According to optB88-vdW, Mn6NiBi2 (P-62m) (-1% biaxial strain in the (10-10) plane) (remark: doubtful) has a magnetization M of 0.03 Bohr magnetons per atom.
At the DFT (r2SCAN) level, Pt3Ni4Ge4 (P3m1) (uniaxial strain ε = +2.4% along [0001]) shows an average lateral strain of -0.751 %.
According to hybrid DFT (HSE06), CsNaOsO4 (I-4) (uniaxial strain ε = -1% along [001]) has a calculated direct band gap of 2.469 eV, an E_strained − E_unstrained of 0.178 meV/atom and a stress along the uniaxial loading direction (positive for tension) of -0.168 GPa.
At the PET-MAD-S 1.6 (machine-learned potential) level, InAlS3 (P6_3/mmc) (remark: without LO-TO splitting) shows a highest-frequency Γ mode without LO–TO splitting of 455 cm⁻¹.
According to DFT-PBEsol, ordered In0.4Ga0.6P (Imm2) ((100) in-plane biaxial strain of +1.6%) has an atomic volume of 22.6 Å3/atom.
According to DFT-PBEsol, Cu3IrAl8 (Pm-3m) (remark: without LO-TO splitting) has a highest-frequency Γ mode without LO–TO splitting of 345 cm⁻¹.
At the MS-B86bl level, Ti4CoCu8Al3 (P4/mmm) shows a calculated band gap of 0.00 eV.
At the AM05 level, MgAl2B6 (P6/mmm) shows a formation energy per atom of -0.11 eV per atom.
According to OFR2, KCrS2O8 (P-3) (remark: doubtful) has an electron effective mass of 6.62 mₑ.
According to rVV10, laitakarite (Bi4Se3) (+2% biaxial strain parallel to (10-10), zero out-of-plane strain) has an E_strained − E_unstrained of 6.347 meV/atom and a mean biaxial stress (tension positive) of 1.520 GPa.
According to hybrid DFT (HSE06), Cs2PdNiH6 (P-3m1) has a formation energy per atom of -0.24 eV per atom.
According to AM05, LiCrS2 (C2/m) (P = 6 GPa) has a magnetization M of 0.00 Bohr magnetons per atom.
According to r2SCAN-L, Fe2CdSi (P4/mmm) (remark: doubtful) has an atomic volume of 13.2 Å3/atom.
At the DD-RSH-CAM level, ScZrTaO6 (P4_2nm) (applied [001]–[110] shear of +2.25%) shows a calculated band gap of 5.84 eV.
At the DFT-PBEsol level, BaSrNiSbO6 (F-43m) ((001) in-plane biaxial strain of -1%) shows an atomic volume of 12.2 Å3/atom.
According to DFT-PBEsol, beta-cobalt metal (uniaxial strain ε = -3% along [001]) has a DOS within ~0.2 eV of EF of 1.135 states/eV per atom, a mean Fermi velocity ⟨vF⟩ of 3.741 10⁵ m/s, a near-EF spin polarization of -73.54 %, a maximum local spin moment of 1.684 μB, an E_strained − E_unstrained of 5.089 meV/atom and a stress along the uniaxial loading direction (positive for tension) of -4.800 GPa. Experiment gives Co (cubic close-packed (fcc), nanocrystalline, Fm-3m) an ordered moment of 1.8 μB (film, 21.6 nm, for Co, 300 K, SQUID magnetometry).